Within PET-OMAD-S (machine-learned potential), the (100) face of C54-titanium disilicide (film thickness 3.6 Å) is found to have a specific surface energy of 2.2 J/m².
The (001) face of α-cristobalite silicon(IV) oxide (film thickness 5.3 Å) was studied in PET-OMat-S (machine-learned potential), where its specific surface energy equals 1.9 J/m². Experiment gives SiO2 (amorphous) a mean surface energy of 0.259 J/m² (296 K, surface in air, HF solution calorimetry).
Within r²SCAN, the (101) face of FeCu4Al5 (space group P4/mmm) (film thickness 5.7 Å) (remark: doubtful: it includes the strain energy of another functional's geometry) is found to have a specific surface energy of 1.9 J/m².
Pb2Ge5Si5 (space group P3m1) was studied in GGA-PBEsol, where its DOS within ~0.4 eV of EF equals 0.123 states/eV per atom.
A 2D slab of HfSSe (space group P21/m) (2 layers thick) was studied in PBE+D3(BJ), where its hole effective mass (harmonic mean over directions) equals 0.210 m_e.
A (110) film of CoFe (about 10 Å thick, with Pd for the outermost Fe) was studied in GGA-PBEsol, where its magnetic moment per atom equals 1.7 Bohr magnetons per atom.
zinc-blende ZnS (space group F-43m) was studied in GGA-PBE, where its average volume per atom equals 20 Å³/atom. In experiments on ZnS (F-43m), the volume is 19.09 Å³/atom (diffraction).
Within GGA-PBEsol, the (010) surface of Bi2Sb2Se3Te3 (space group C2/m) (6.3 Å film) is found to have an E_vac − E_CBM of 4.7 eV.
Within GGA-PBE, Na2LiTlTe3 (space group P4/mmm) (remark: doubtful: the cell and its end members may not have kept one structure) is found to have a formation energy referenced to the Pm-3m phases of Li3TlTe3 and Na3TlTe3 of 5.285 meV per atom.
ThOSe (thorium oxide selenide) (space group P4/nmm) was studied in PBE0, where its computed largest eigenvalue gap in the neighborhood of the Fermi level equals 2.296 eV and its computed energy of the lowest unoccupied state relative to the highest occupied state equals 2.296 eV. Measurements on it find a band gap of 1.65 eV (single crystal, single-crystal optical absorption).
Within GGA-PBEsol, HfSnS4 (space group Pc) is found to have an average volume per atom of 20 Å³/atom.
Cu substituting for Pd in BePdF6 (space group R-3) (1 in 4) was studied in PET-OMat-S (machine-learned potential), where its substitution energy E_sub equals 1.1 eV.
The (110) surface of Li2GaPTe (space group P4/mmm) (5.1 Å film) was studied in GGA-PBE, where its WF equals 5.0 eV.
Within MACE-MPA-0+D3(BJ) (machine-learned potential), Zn2GeP2Cl2 (space group C2) is found to have an average volume per atom of 23 Å³/atom.
Within GGA-PBE, a (11-20) surface slab of Li3InGa (ca. 9 Å thick, outermost indium exchanged for mercury) is found to have a DOS within ~0.2 eV of EF of 0.375 states/eV per atom.
The (11-20) surface of Mg3SSe2 (space group P3m1) (6.2 Å film) was studied in GGA-PBEsol, where its specific surface energy equals 0.6 J/m².
A neutral Sb vacancy in BaSb2O6 (space group P-31m) (27-atom cell) was studied in GGA-PBEsol, where its mean outward displacement of first-shell atoms from the defect site equals 0.184 Å and its maximum host-atom displacement equals 0.270 Å.
A 2D slab of ordered WSe0.5Te1.5 (space group Pm) (2 layers thick) was studied in optB88-vdW, where its cleaving energy equals 0.3 J/m².
A 2D slab of PtSSe (space group P21/m) (1L) was studied in LDA, where its VBM depth below vacuum equals 6.1 eV.
Within r2SCAN+D3(BJ), HfSnSeS3 (space group C2/m) is found to have a ΔEf of -1.1 eV/atom.
The (11-20) face of MgZnSSe (space group P3m1) (film thickness 8.1 Å) was studied in LDA, where its VBM depth below vacuum equals 6.4 eV.
N substituting for C (next to 4 Ta and 2 Zr) in ZrTa4C5 (space group I4/m) (1 in 15) was studied in MACE-MPA-0 (machine-learned potential), where its substitution energy E_sub equals -1.2 eV.
TiIrO4 (space group Cmmm) was studied in GGA-PBEsol, where its DOS within ~0.2 eV of EF equals 0.371 states/eV per atom, its Hill-averaged shear modulus GH equals 97.74 GPa and its Young's modulus (Voigt–Reuss–Hill average) equals 260.7 GPa.
A neutral native hydrogen interstitial in LaYH2O4 (space group Pm) (supercell of 32 atoms) was studied in revPBE, where its total spin moment per cell equals 1 μ_B and its max. atomic spin moment ms equals 0.379 μ_B.
Within r²SCAN, the (110) surface of B11 ZrAg (space group P4/nmm) (7.3 Å film) is found to have a DOS within ~0.2 eV of EF of 0.857 states/eV per atom.
Within r²SCAN, a manganese-for-titanium substitution in ordered Zr0.5Ti0.5H (space group Pmmm) (1 in every 8 substituted) is found to have a substitution energy E_sub of 0.7 eV.
The (11-20) face of CaGaGeH (space group P3m1) (film thickness 4.2 Å) was studied in PBE0@PBE, where its computed min. direct gap equals 2.422 eV.
Within GGA-PBEsol, the (010) face of SrZn2Si2 (space group Imm2) (film thickness 8.9 Å) is found to have a WF of 3.3 eV.
Within GGA-PBEsol, the (110) face of ordered Zr0.5Ti0.5N (space group P4/mmm) (film thickness 8.8 Å) is found to have a DOS within ~0.2 eV of EF of 0.461 states/eV per atom.
Within MS2, neutral antisite silicon on the lithium sublattice (11-fold site) in Li2Si (space group R-3m) (Si-rich limit, 24-atom supercell) (remark: doubtful: it includes the strain energy of another functional's geometry) is found to have a defect formation energy of 1.2 eV.
Neutral antisite silicon on the nickel sublattice in CoNi3Si8 (space group Pm-3m) (supercell of 24 atoms) was studied in GGA-PBE, where its mean outward displacement of first-shell atoms from the defect site equals 0.083 Å and its maximum host-atom displacement equals 0.083 Å.
Within GGA-PBE, the (10-10) surface of W2Ni3Si (space group P63/mmc) (8.2 Å film) is found to have an average nearest-neighbor distance of 2.420 Å, a height difference between the highest and lowest nuclei in the film of 6.921 Å and a closest atom–atom distance of 2.297 Å.